orthorhombic ordered Mg₀.₂₅Cd₀.₂₅Zn₀.₅O (space group Cmmm), substitutional chlorine on the oxygen site (next to 2 Cd, 2 Mg and 2 Zn), 1 out of 16 by r2SCAN meta-GGA → substitution energy 3.78 eV
Mg2VO4 (space group Fd-3m), Ag substituting for V, 1 in 4 by HSE06 hybrid DFT → density of states within about 0.4 eV of the Fermi level 0.014 states/eV per atom, largest spin moment on one atom 0.822 μB
tetragonal NiAu₃ (space group P4/mmm), (110) surface plane, t_film = 10.2 Å by HSE06 hybrid DFT (remark: doubtful: it includes the strain energy of another functional's geometry) → surface energy 1.18 J/m²
triclinic CuAg₃Hg₂Si₂S₈ (space group P1) by r²SCANh (remark: doubtful: it includes the strain energy of another functional's geometry) → energy of mixing from Cu2HgSiS4 and Ag2HgSiS4 in the Pmn21 structure 6.956 meV/atom
monoclinic In₂Ga₂N₃As (space group Cm), (010) surface plane, t_film = 5.1 Å by HSE06 hybrid DFT → electron affinity 4.25 eV
tetragonal Sc₂O (space group I4₁/amd), (100) surface plane, t_film = 10.9 Å by HSE12s → density of states within about 0.2 eV of the Fermi level 0.500 states/eV per atom
HfCuSi₂, (100)-cut slab, approximately 7 Å thick, with Ag on the outermost Cu sites by HSE06 hybrid DFT → density of states within about 0.2 eV of the Fermi level 0.378 states/eV per atom
orthorhombic ordered Ta₀.₂₅Nb₀.₇₅N (space group Imm2) by r2SCAN meta-GGA → lattice constant a 2.950 Å, lattice constant b 11.52 Å, lattice constant c 5.109 Å
Zr2Ti3NbN6 (space group P3m1), Sn substituting for Zr (site 1 of 2), 1 in 8 by r²SCAN-L (remark: doubtful: it includes the strain energy of another functional's geometry) → substitution energy 6.24 eV
triclinic Cd₂SnPbPAs₃ (space group P1) by DFT (PBEsol) → volume 28.0 Å³ per atom
hexagonal TiO₂ (space group P6₂22) by MACE-MPA-0 (machine-learned potential) → formation energy -3.17 eV per atom [measured: TiO2 (rutile, P42/mnm): formation enthalpy = -944.75 kJ/mol (298.15 K, oxygen combustion calorimetry)]
Nb4ZnSnC2 (space group P-6m2) by PBEsol+DMFT → calculated band gap 0.00 eV
tetragonal Sc₂In₃ (space group P4/m) by HISS → calculated band gap 0.00 eV
tetragonal UIrSi₃ (space group I4mm), (100) surface plane, t_film = 8.2 Å by DFT (PBEsol) → work function 4.23 eV
cubic Sc₂Ir₆B (space group Fm3̄m) by r²SCAN+rVV10 (remark: doubtful: it includes the strain energy of another functional's geometry) → formation energy -0.82 eV per atom
trigonal PbGeTeO₆ (space group P312), (112̄0) surface plane, t_film = 7.7 Å by HISS+SOC → electron affinity 4.01 eV
rhombohedral ordered In₀.₇₅Al₀.₂₅P (space group R3̄m), (112̄0) surface plane, t_film = 3.8 Å by HSE06 hybrid DFT → calculated smallest direct gap 0.505 eV [measured: In0.75Al0.25P (alloy, P63mc): band gap = 2.05 eV (nanostructure, 300 K, cathodoluminescence)]
cubic ZrRhAs (space group F4̄3m), (110) surface plane, t_film = 10.7 Å by DFT (PBEsol) → work function 3.93 eV
rhombohedral Fe₄CoGe₂ (space group R3̄m) by DFT (PBEsol) → density of states within about 0.4 eV of the Fermi level 0.626 states/eV per atom, spin polarisation near the Fermi level 6.00 %, largest spin moment on one atom 2.331 μB
rhombohedral Hf₂PtNiSi₂ (space group R3m) by MS-B86bl → calculated widest gap near the Fermi level 0.897 eV, calculated gap between filled and empty levels 0.897 eV
chalcopyrite MgSiAs₂, substitutional antimony on the silicon site, 1 out of 16 by LAK (remark: doubtful: it includes the strain energy of another functional's geometry) → substitution energy 1.59 eV
TeSe2 (space group C2), sheet, 1 layer by SCAN+rVV10 (remark: doubtful: it relaxed to a cell whose proportions differ from the given one's by over 8%) → ionization potential 5.59 eV
tetragonal CrSnO₄ (space group I4̄m2), (100) surface plane, t_film = 3.8 Å by BEEF-vdW (remark: doubtful: it includes the strain energy of another functional's geometry) → surface energy 0.63 J/m²
CaScPt2Ga2 (space group P-3m1), (11-20) surface, 6.6 Å film by HSE06 hybrid DFT → work function 3.62 eV
trigonal SrAg₂Te₂ (space group P3̄m1), (101̄1) surface plane, t_film = 14.2 Å by N12 (remark: doubtful: it includes the strain energy of another functional's geometry) → surface energy 0.13 J/m²
MgY2Au (space group P4/mmm), (110) surface, 7.8 Å film by HSE06 hybrid DFT → calculated band gap 0.00 eV
tetragonal GaP (space group P4₂/mnm), (100) surface plane, t_film = 13.3 Å by HSE06 hybrid DFT → ionization potential 5.86 eV [measured: GaP (F-43m): ionisation energy = 5.65 eV ((100) face, cleaned and annealed surface, UV photoemission)]
orthorhombic SnPb₃Se₂Te₂ (space group Imm2) by r2SCAN meta-GGA → mean distance from Sn to its 6 nearest neighbours 3.161 Å
InGaAl6P4As4 (space group Imm2) by HSE06 hybrid DFT → mean distance from Ga to its 4 nearest neighbours 2.426 Å
monoclinic Fe₂Co₃Pd₂ (space group C2/m) by DFT-LDA (remark: doubtful: it includes the strain energy of another functional's geometry) → formation energy 0.10 eV per atom
monoclinic BaRuCoO₅ (space group C2/c) by r2SCAN meta-GGA (remark: doubtful) → largest spin moment on one atom 2.663 μB, density of states within about 0.4 eV of the Fermi level 0.617 states/eV per atom, spin polarisation near the Fermi level -1.61 %
Ba2MgH6 (space group Fm-3m), (111) surface, 4.6 Å film by HSE06+BSE → binding energy of the lowest direct exciton 1.509 eV, energy of the lowest bright exciton 2.744 eV